Simulation summary

Calculations on 6H-carborundum (relaxed from P63mc) with r²SCAN (remark: without LO-TO splitting) yield a top optical phonon of 955 cm⁻¹. Experimentally, SiC (3C (zinc blende), F-43m) has a highest zone-centre phonon of 797.5 cm⁻¹ (292 K, FTIR reflectance).
With SevenNet-0 (machine-learned potential), we obtain for Hf2ZrWNi2Si6 (Cm) (remark: without LO-TO splitting) a top optical phonon of 405 cm⁻¹.
With PET-OMat-S (machine-learned potential), we obtain for Y3SiC (Pm-3m) (remark: without LO-TO splitting) a top optical phonon of 444 cm⁻¹.
With BLYP, we obtain for La2Te2HF (P-6m2) (remark: without LO-TO splitting) a top optical phonon of 699 cm⁻¹.
With r²SCAN+D3(BJ), we obtain for Ga2SeS (R3m) (ε_biax = +1% in the (0001) plane) (remark: without LO-TO splitting) a top optical phonon of 336 cm⁻¹. Experiment gives unstrained GaSe0.5S0.5 (alloy, layered hexagonal, P63/mmc) a highest zone-centre phonon of 340 cm⁻¹ (Raman spectroscopy).
With PET-OMat-S (machine-learned potential), we obtain for Ca8Co (Fm-3m) (remark: without LO-TO splitting) a top optical phonon of 195 cm⁻¹.
Calculations on Ni4IrCu2 (C2/m) with HSE06 (remark: without LO-TO splitting) yield a top optical phonon of 274 cm⁻¹.
Calculations on BaPdCuGa (R3m) with SevenNet-0 (machine-learned potential) (remark: without LO-TO splitting) yield a top optical phonon of 184 cm⁻¹.
With MACE-MPA-0 (machine-learned potential), we obtain for Co4Pd5In (P4/mmm) (remark: without LO-TO splitting) a top optical phonon of 196 cm⁻¹.
Calculations on Au4Ni2Li3 (C2/m) with PET-OMat-S (machine-learned potential) (remark: without LO-TO splitting) yield a top optical phonon of 409 cm⁻¹.
Calculations on CsUO3Br (P21/m) (ε_[010] = +1%, uniaxial) with r²SCAN (remark: without LO-TO splitting) yield a top optical phonon of 842 cm⁻¹.
Calculations on MnRh2In (P4/mmm) ((001)-plane biaxial strain: +2%, cell clamped out of plane) with SevenNet-0 (machine-learned potential) (remark: without LO-TO splitting) yield a top optical phonon of 198 cm⁻¹.